{"compound": "lead telluride (PbTe)", "space_group": "P6₃/mmc, hexagonal", "system": "-2% uniaxial strain along [0001]", "method": "SCAN", "mean atomic volume [Å3/atom]": 35, "experimental value": "unstrained PbTe (Fm-3m): volume = 33.61 Å³/atom (298 K, diffraction)"}
{"compound": "VCu₇ intermetallic", "space_group": "Fm-3m, cubic", "method": "r2SCAN+rVV10", "mean atomic volume [Å3/atom]": 12}
{"compound": "UIr₂ intermetallic", "space_group": "Fd-3m, cubic", "method": "r²SCAN", "remark": "doubtful", "mean atomic volume [Å3/atom]": 18, "experimental value": "volume = 17.64 Å³/atom (diffraction)"}
{"compound": "gallium aluminum indium nitride (Ga₄AlInN₆)", "space_group": "R3, rhombohedral", "method": "GGA-PBEsol", "mean atomic volume [Å3/atom]": 12}
{"compound": "hafnium zirconium tin selenide (Hf₂ZrSn₂Se₁₀)", "space_group": "P-3m1, trigonal", "method": "r2SCAN+D3(BJ)", "mean atomic volume [Å3/atom]": 26}
{"compound": "palladium gallium sulfide (Pd₂GaS₃)", "space_group": "Cm, monoclinic", "method": "MACE-MPA-0 (machine-learned potential)", "mean atomic volume [Å3/atom]": 19}
{"compound": "Co4Ag3In3Sn2", "space_group": "R3m", "method": "PET-OMat-S (machine-learned potential)", "remark": "not the ground state", "mean atomic volume [Å3/atom]": 19}
{"compound": "Mn₃TeO₆", "space_group": "R-3, rhombohedral", "method": "r²SCAN", "mean atomic volume [Å3/atom]": 12, "experimental value": "volume = 12.11 Å³/atom (293 K, diffraction)"}
{"compound": "Au₂HgSiS₃Se", "space_group": "Cm, monoclinic", "method": "BEEF-vdW", "remark": "doubtful: it relaxed to a cell whose proportions differ from the given one's by over 8%", "mean atomic volume [Å3/atom]": 26}
{"compound": "alpha-O", "system": "at 4.5 GPa", "method": "r2SCAN+D3(BJ)", "mean atomic volume [Å3/atom]": 13}
{"compound": "Pt₄SiGe₃", "space_group": "Pm, monoclinic", "system": "-1% biaxial strain in the (100) plane", "method": "MACE-MPA-0 (machine-learned potential)", "mean atomic volume [Å3/atom]": 16}
{"compound": "lead cadmium selenide (Pb₃CdSe₄)", "space_group": "P4/mmm, tetragonal", "system": "+2% biaxial strain in the (100) plane", "method": "r²SCAN", "mean atomic volume [Å3/atom]": 29}
{"compound": "TiNb₄ intermetallic", "space_group": "I4/m, tetragonal", "system": "at 6 GPa", "method": "PET-OMat-S (machine-learned potential)", "mean atomic volume [Å3/atom]": 17}
{"compound": "AgAuGaBO₄", "space_group": "I-4, tetragonal", "method": "r²SCAN", "mean atomic volume [Å3/atom]": 11}
{"compound": "TiGa₇ intermetallic", "space_group": "Fm-3m, cubic", "method": "r²SCAN", "mean atomic volume [Å3/atom]": 17}
{"compound": "Sn₂Mo₂S₃Se₅", "space_group": "P3m1, trigonal", "method": "rev-vdW-DF2", "mean atomic volume [Å3/atom]": 22}